{"formula": "CO4Si", "sg": "I41md", "xc": "PBEsol", "lowest zone-centre optic mode frequency (negative when imaginary) [1/cm]": 173.0, "average high-frequency dielectric constant": 3.067, "long-wavelength refractive index n∞ averaged over polarisation directions": 1.751, "optical birefringence (extraordinary minus ordinary)": -0.079}
{"formula": "W3Al", "sg": "Pm-3n", "xc": "rVV10", "density of states within about 0.2 eV of the Fermi energy [states/eV per atom]": 0.424}
{"formula": "Cs2Pb2Br5I", "sg": "Cmmm", "xc": "PET-OMat-S (machine-learned potential)", "shear modulus (VRH average) [GPa]": 6.91, "E_VRH [GPa]": 18.32}
{"formula": "Pt3Se8Zr", "sg": "P2/m", "xc": "PBE+D3(BJ)", "shortest Pt–neighbor distance in the first coordination shell [angstrom]": 2.507, "longest Pt–neighbour distance in the first coordination sphere [angstrom]": 2.596}
{"formula": "CsRbClI", "sg": "P4mm", "xc": "optB88-vdW", "me* [mₑ]": 0.38}
{"formula": "Ga2InN6Sc3", "sg": "P3m1", "xc": "LDA", "remark": "doubtful: it includes the strain energy of another functional's geometry", "ΔHf [eV atom⁻¹]": -1.24}
{"formula": "MgNa2Sn", "sg": "P63/mmc", "xc": "optB86b-vdW", "atomic volume [Å³/atom]": 27.4, "experiment": "volume = 27.85 Å³/atom (293 K, diffraction)"}
{"formula": "HgN2Si", "sg": "P3m1", "case": "(11-20) in-plane biaxial strain of +2.4%", "xc": "r²SCAN", "remark": "doubtful", "density of states within about 0.2 eV of the Fermi energy [states/eV per atom]": 0.103}
{"formula": "ordered Mg0.25Zn0.75O", "sg": "Amm2", "case": "(010) in-plane biaxial strain of -1.2%", "xc": "PBEsol", "hole conductivity effective mass (directional harmonic mean) [mₑ]": 0.614, "strain-induced change in total energy [meV per atom]": 2.436, "⟨σ∥⟩ (tension positive) [GPa]": -2.511}
{"formula": "BiGe2Sb3Te8", "sg": "Pm", "xc": "MACE-MPA-0 (machine-learned potential)", "ΔHf [eV atom⁻¹]": -0.03}
{"formula": "ilmenite-type MnSnO3", "sg": "R-3", "case": "-2.25% biaxial strain in the (0001) plane", "xc": "r²SCAN", "lattice strain Δd/d0 of the (0001) planes [%]": 2.338}
{"formula": "ordered CoGe0.25Si0.75", "sg": "R3", "case": "(0001) in-plane biaxial strain of -0.75%", "xc": "PBE", "lattice parameter a [angstrom]": 6.288, "c-axis lattice parameter [angstrom]": 7.865, "density ρ [g/cm^3]": 7.262, "average nearest-neighbor distance [angstrom]": 2.331, "shortest Si–neighbor distance in the first coordination shell [angstrom]": 2.317, "longest Si–neighbour distance in the first coordination sphere [angstrom]": 2.818}